According to LAK, hexagonal YZrCo6B4 in P6/mmm, no. 191 has a D(E) averaged from about 0.4 eV below to about 0.4 eV above EF of 0.442 states/eV per atom.
At the r2SCAN level, rhombohedral Ti4C3N (11-20) in R-3m, no. 166 (t_film = 7.6 Å) (remark: doubtful: it includes the strain energy of another functional's geometry) shows a surface energy per unit area of 3.7 J m-2.
At the PBE level, hexagonal Ti3Sn (0001) (t_film = 9.4 Å) shows an electron work function of 4.3 eV.
According to PET-OMAD-S (machine-learned potential), K5AuAsP in P63mc has an enthalpy of formation of -0.4 eV per atom.
At the r2SCAN level, Cd incorporated on the Li sublattice (Cd_{Li}) in hexagonal Li2AgP in P63/mmc, no. 194 (25% Cd doping) (remark: doubtful) shows a relative change in volume per atom of 6.069 %.
Experimentally, GaP0.5As0.5 (alloy, F-43m) has a smallest direct gap of 2.04 eV (polycrystal, 1e+17 carriers per cm³, 300 K, electroreflectance). According to HSE06@PBE, CuPt-ordered GaP0.5As0.5 in R3m, no. 160 has a calculated minimum direct energy gap of 1.805 eV.
At the MACE-MPA-0 (machine-learned potential) level, orthorhombic HfMoO5 in Pmc21, no. 26 shows a bulk elastic modulus of 26 GPa.
According to PET-MAD-S 1.6 (machine-learned potential), orthorhombic PdPtGeSi in Pmn21, no. 31 has a V/N of 16 Å^3/atom.
At the MACE-MPA-0 (machine-learned potential) level, Rb incorporated on the Ba sublattice (Rb_{Ba}) in tetragonal BaIr2P2 in I4/mmm, no. 139 (on 1 of 5 sublattice sites) shows a substitutional energy of 1.2 eV.
At the PBEsol level, the (001) surface of marcasite FeTe2 in Pnnm (7.7 Å film) shows a magnetic moment of 0.3 Bohr magnetons per atom.
At the PBE level, the (101) surface of Co2B in I4/mcm (6.5 Å film) shows a magnetic moment of 0.8 Bohr magnetons per atom.
Measurements on AlSb (F-43m) find a formation enthalpy of -50.4 kJ/mol (298 K, tabulated standard enthalpy). According to LAK, wurtzite AlSb (remark: doubtful: it includes the strain energy of another functional's geometry) has an enthalpy of formation of -0.2 eV per atom.
According to vdW-DF-cx, a thin (110)-oriented layer of BP (thickness ~10 Å, Sb replacing the outermost P atoms) has a calculated band gap of 0.0 eV.
At the PBE level, Ru incorporated on the Co sublattice (Ru_{Co}) in orthorhombic MnCoB4 in Pmm2, no. 25 (on 1 of 4 sublattice sites) shows a D(E) averaged from about 0.4 eV below to about 0.4 eV above EF of 0.306 states/eV per atom.
At the PET-OMat-S (machine-learned potential) level, monoclinic BAl3P4 in Cc, no. 9 shows an enthalpy of formation of -0.4 eV per atom.
According to r2SCAN, zircon-type ScPO4 in I41/amd, no. 141 has a calculated minimum direct energy gap of 5.254 eV.
According to SCAN, hexagonal SiSbAsO7 in P63, no. 173 (remark: doubtful: it includes the strain energy of another functional's geometry) has a ΔE_mix vs. P63/m SiSb2O7 and P63/m SiAs2O7 of 16.93 meV/atom.
According to rev-vdW-DF2, rhombohedral GeBiSbTe4 in R3m, no. 160 has an enthalpy of formation of -0.1 eV per atom.
According to HSE06@PBE, the (100) surface of HfGeO4 in I-4m2 (7.7 Å film) has an electron affinity χ of 3.7 eV.
Measurements on CdTe (cubic, F-43m) find an electron affinity of 4.28 eV. At the PBEsol level, CdTe (110) (t_film = 9.2 Å) shows an electron affinity χ of 3.9 eV.
At the PBEsol level, neutral N at an interstitial site (N_{i}) in hexagonal LaGa2 in P6/mmm, no. 191 (24-atom cell, Ga-rich growth conditions) shows a ΔEf of -1.0 eV.
According to PBE, the (10-11) surface of lonsdaleite (C) (4.8 Å layer with hydrogen surface passivation) has an ionization energy of 3.9 eV.
According to PBEsol, orthorhombic HfWO4 (010) in Cmmm, no. 65 (t_film = 3.5 Å) has a D(E) averaged from about 0.2 eV below to about 0.2 eV above EF of 0.506 states/eV per atom.
According to PBE+D3(BJ), Bi incorporated on the Sn sublattice (Bi_{Sn}) in vacancy-ordered double perovskite Rb2SnCl6 (on 1 of 4 sublattice sites) has a total magnetic moment per cell of 0.976 μ_B and a largest single-site spin moment (m_max) of 0.143 μ_B.
At the PBE level, CsK3Se6 in Cm shows a longitudinal sound velocity vl (polycrystalline) of 2.503 km/s, an aggregate shear-wave velocity VS of 1.414 km/s and a Debye temperature from elastic constants of 144.3 K.
At the PET-MAD-S 1.6 (machine-learned potential) level, N incorporated on the C sublattice (N_{C}) (site 1 of 6) in trigonal SnSi5C6 in P3m1, no. 156 (on 1 of 18 sublattice sites) shows a substitutional energy of -1.1 eV.
According to PBEsol, neutral antisite Al on the Ga sublattice (Al_{Ga}) (site 1 of 3) in monoclinic ordered In0.25Ga0.375Al0.375N in Pm, no. 6 (32-site supercell, all Δμ = 0 relative to the elemental phases) has a ΔEf of -1.7 eV.
At the LAK level, trigonal MgSnN2 (11-20) in P3m1, no. 156 (t_film = 3.4 Å) shows an ionization energy of 5.8 eV.
According to PBE+D3(BJ), trigonal ZrMoTeO8 in P3m1, no. 156 (remark: doubtful) has an effective mass of electrons of 3.67 m0.
According to PBE+D3(BJ), a nanosheet of rhombohedral Bi2Te3 in R-3m, no. 166 (3-layer slab) has a cleavage energy of 0.5 J m-2.
In the lab, Fe (Im-3m) shows a longitudinal speed of sound of 5.85 km/s (293 K, isotropic solid), a transverse speed of sound of 3.29 km/s (298 K, isotropic medium value) and a Debye temperature of 457 K (calorimetric, from low-temperature heat capacity). According to PET-OMat-S (machine-learned potential), cubic Fe in Fm-3m, no. 225 has a longitudinal sound velocity vl (polycrystalline) of 5.183 km/s, an aggregate shear-wave velocity VS of 3.334 km/s and a Debye temperature from elastic constants of 500.5 K.
According to PBEsol, tetragonal PtNi3Al4 (110) in P4/mmm, no. 123 (t_film = 6.1 Å) has a D(E) averaged from about 0.2 eV below to about 0.2 eV above EF of 0.465 states/eV per atom.